Formula, Space group, Case, experiment, Method, Remark, Result
tetragonal AuTaF6, "P42/mcm, No. 132", -, -, r2SCAN, -, ρ_calc 6.766 g/cm^3; average distance from each atom to its closest neighbor 1.975 Å; lattice parameter a 5.048 Å; lattice constant c 9.477 Å; mean distance d_avg of the 4 nearest atoms from the Au site 2.440 Å
triclinic Mg4Hg2Te5S, "P1, No. 1", -, -, r2SCAN, -, average electron effective mass 0.18 mₑ
Li7TaO6, R3, -1.2% uniaxial strain along [0001], -, PET-MAD-S 1.6+D3(BJ) (machine-learned potential), -, cell volume per atom 8.9 Å^3/atom
InGaAl4P2As4, Cm, -, -, PBEsol, without LO-TO splitting, maximum zone-center phonon frequency (no LO-TO splitting) 430 cm⁻¹
AgZr4InC2, P-6m2, -, -, LDA, -, E_f -0.64 eV/atom
monoclinic TaNbV3, "Cm, No. 8", -, -, PBEsol, without LO-TO splitting, maximum zone-center phonon frequency (no LO-TO splitting) 227 cm⁻¹
monoclinic Sr2ZrTiO6, "C2/m, No. 12", "biaxial ε_∥ = +0.8%, (001) plane", -, rigid-ion Morse (force field), -, E_strained − E_unstrained 1.578 meV atom⁻¹; average in-plane stress (tensile positive) 2.414 GPa
La2Al2SeS3, Pm, -, -, PBEsol, -, E_f -1.48 eV/atom
YPd5Si, P4/mmm, -, -, HSE06, -, E_f -1.02 eV/atom
wolframite-type MgWO4, -, -, "bulk modulus = 160 GPa (wolframite, powder, high-pressure x-ray diffraction)", PET-OMAD-S (machine-learned potential), -, B_0 140 GPa
orthorhombic InBPAs, "Pmm2, No. 25", -, -, r2SCAN, -, lattice parameter a 3.627 Å; lattice parameter b 3.705 Å; lattice constant c 5.669 Å; ρ_calc 5.046 g/cm^3; average distance from each atom to its closest neighbor 2.215 Å
Ag2GaBSe2S2, C2, -, -, r2SCAN, -, E_f -0.42 eV/atom
monoclinic Hg2Mg3ZnS4Se2, "Pm, No. 6", -, -, mBJ, -, average electron effective mass 0.22 mₑ
orthorhombic WRuCu2, "Cmcm, No. 63", -, -, PBEsol, -, D(E) averaged from about 0.2 eV below to about 0.2 eV above E_F 0.651 states/eV per atom
Cu3Ir4Sn2, P-3m1, -, -, PBEsol, -, cell volume per atom 14.5 Å^3/atom
cubic W5Mo3, "Im-3m, No. 229", -, -, r2SCAN, -, room-temperature resistivity 5.9 μΩ cm
tetragonal PbMgBiH, "P4/nmm, No. 129", -, -, PBEsol, -, cell volume per atom 22.4 Å^3/atom
monoclinic Pb5SnTe6, "C2/m, No. 12", -, -, r2SCAN+rVV10, doubtful, average electron effective mass 0.14 mₑ
trigonal TiSi2C3, "P3m1, No. 156", pressurized to 5 GPa, -, HSE06, -, computed smallest direct gap 2.015 eV
orthorhombic NbNi2, "Cmcm, No. 63", -, -, HSE06, doubtful, elastic Debye temperature θ_D 430.3 K
orthorhombic CaAuAg, "Imm2, No. 44", -, -, HSE06, without LO-TO splitting, maximum zone-center phonon frequency (no LO-TO splitting) 190 cm⁻¹
monoclinic HgGa2S2Se2, "C2, No. 5", pressurized to 1 GPa, -, DD-RSH-CAM, -, computed E_g 2.56 eV
Nd2Ru2GeSi, P4mm, at 4 GPa, -, LDA (VWN), -, net magnetic moment μ 1.18 μB per atom
monoclinic Ge3C, "C2/m, No. 12", -, -, PET-OMAD-S (machine-learned potential), -, Voigt–Reuss–Hill shear modulus 59.99 GPa; isotropic Young's modulus in the Voigt–Reuss–Hill (VRH) scheme 150.4 GPa; Poisson's ratio (Voigt–Reuss–Hill average) 0.253; Vickers hardness (empirical model) 9.058 GPa; polycrystalline P-wave velocity 5.650 km s⁻¹; transverse wave speed c_T in a polycrystalline solid 3.248 km s⁻¹